Simulation summary

PW91 predicts that Co (space group Fm-3m) has a density of states within about 0.2 eV of the Fermi level of 1.126 states/eV per atom, a mean Fermi velocity of 3.832 10⁵ m/s, a spin polarisation near the Fermi level of -73.75 % and a largest spin moment on one atom of 1.693 μB. When Co (cubic close-packed (fcc), nanocrystalline, Fm-3m) is measured, the ordered moment is 1.8 μB (film, 21.6 nm, for Co, 300 K, SQUID magnetometry).
r2SCAN predicts that perovskite ZnKF₃ (space group Pm3̄m) has an electron effective mass of 0.46 m_e.
rSCAN predicts that SnSi2O6 (space group C2) (-1.5% uniaxial strain along [100]) has a computed smallest direct gap of 4.188 eV.
PBE gives SnTiZr₂Te₈ (space group P2/m) a lattice constant a of 6.856 Å, a lattice constant b of 8.075 Å, a lattice constant c of 6.957 Å, a density of 5.906 g/cm³, a mean distance to the nearest neighbour of 2.845 Å and a β of the conventional cell of 90.74 °.
PBEsol gives MoTiN₂ (space group P4/mmm) a density of states within about 0.2 eV of the Fermi level of 0.566 states/eV per atom and a mean Fermi velocity of 5.512 10⁵ m/s.
PBEsol predicts that PdPt₃Co₂Si₃ (space group Amm2) has a density of states within about 0.2 eV of the Fermi level of 0.719 states/eV per atom, a spin polarisation near the Fermi level of -69.25 % and a largest spin moment on one atom of 1.024 μB.
HSE06@PBE gives Ag₃Li₃I₅Br (space group P3m1) a computed band gap of 2.55 eV.
PBE+D2 gives ZnGeO₂ (space group C2/m) a computed band gap of 0.89 eV.
GFN1-xTB (tight binding) gives AlTi₆N₇ (space group C2/m) a volume of 8.6 Å³/atom.
BLYP predicts that Ni₂CdO₄ (space group Fd3̄m) has a computed band gap of 0.00 eV.
PBEsol predicts that CrAgSeTe (space group R3m) has a lattice constant a of 3.820 Å, a lattice constant c of 21.25 Å, a density of 6.798 g/cm³, a mean distance to the nearest neighbour of 2.614 Å, a shortest distance from Ag to its first shell of neighbours of 2.652 Å and a longest distance from Ag to its first shell of neighbours of 2.948 Å.
PBE gives L12 AlPt₃ (constrained to the Pt₃Ga lattice) a computed band gap of 0.00 eV.
rev-vdW-DF2 predicts that NaPO₃ (space group R3m) has a volume of 14.5 Å³/atom. Experiment gives NaPO3 (P21/c) a volume of 13.00 Å³/atom (diffraction).
PBEsol gives LaLuY2O6 (space group Pm) (-2% uniaxial strain along [010]) (remark: doubtful) an electron effective mass of 0.97 m_e.
PBEsol predicts that HfZr2N3 (space group I4/mmm) (remark: doubtful: it includes the strain energy of another functional's geometry) has a formation energy of -1.94 eV/atom.
PBE gives Si₅C₃Ge₂ (space group Imm2) (uniaxial strain ε = +1% along [001]) a lattice constant a of 3.162 Å, a lattice constant b of 18.30 Å, a lattice constant c of 4.743 Å, a density of 3.893 g/cm³, a mean distance to the nearest neighbour of 2.017 Å and a shortest distance from C to its first shell of neighbours of 1.921 Å.